At the HISS level, ordered In0.5Ga0.5Se (Imma) shows a density of states within about 0.4 eV of the Fermi energy of 0.278 states/eV per atom.

According to TM, strontium orthoplumbate (Cmce) has a m_e* of 0.50 m_0.

According to DFT (PBEsol), Sc3AsOS2 (C2/m) has a formation energy per atom of -2.1 eV/atom.

At the DFT-LDA level, SnBr2I2 (C2/c) (pressurized to 1 GPa) (remark: doubtful) shows a m_e* of 0.66 m_0.

At the HSE12+SOC level, PtAg3 (Pm-3m) shows a density of states within about 0.2 eV of the Fermi energy of 0.220 states/eV per atom, a mean Fermi velocity ⟨v_F⟩ of 10.41 10⁵ m/s and a total energy with respect to the I4/mmm structure of -5.59 meV/atom.

According to M08-HX, strontium indate (R-3m) has a computed minimum direct band gap of 4.915 eV. In the lab, SrIn2O4 (orthorhombic, Pnma) shows a band gap of 3.8 eV (powder, UV-vis diffuse reflectance).

According to EV93, FeRh2Ge (Fm-3m) has a net magnetic moment μ of 0.9 μB/atom. In experiments on FeRh2Ge (L21 type, tetragonally distorted, I4/mmm), the saturation moment per atom is 0.547 μB (77 K, in 3 kOe field, may be unsaturated).

At the DFT (PBEsol) level, K3AuS2 (R32) shows an atomic volume of 39 A^3/atom.

At the DFT-LDA level, Fe3Al2Si4 (Cmcm) shows a density of states within about 0.4 eV of the Fermi energy of 0.308 states/eV per atom.

At the r2SCAN+D3(BJ) level, BClBrI (P21/m) shows an atomic volume of 33 A^3/atom.

According to EAM (force field), FeCo3Pd (P1) (P1 ordered phase) has an atomic volume of 12 A^3/atom.

According to B1WC, Ge2SeTe (Pmn21) (-1.2% biaxial strain in the (010) plane) has a computed minimum direct band gap of 1.046 eV.

According to DFT (PBEsol), Ti2CuAl (Pmmm) (+1.5% equibiaxial strain in (001)) has a density of states within about 0.2 eV of the Fermi energy of 0.848 states/eV per atom, a strain-induced change in total energy of 4.420 meV/atom and an average in-plane stress (tensile positive) of 3.380 GPa.

According to MS2, Ga4AlBAs6 (P3m1) (remark: doubtful: it includes the strain energy of another functional's geometry) has a formation energy per atom of -0.2 eV/atom.

At the HSE06 hybrid DFT level, Ir6Ge2Si (P-62m) shows a computed energy band gap of 0.0 eV.

According to r2SCAN meta-GGA, WAu3Ni (C2/c) has a mass density of 17.58 g/cc, an average nearest-neighbor distance of 2.642 angstrom, a unit-cell parameter a of 4.859 angstrom, a b of 13.86 angstrom, a c of 4.856 angstrom and a β angle of the conventional unit cell of 105.7 °.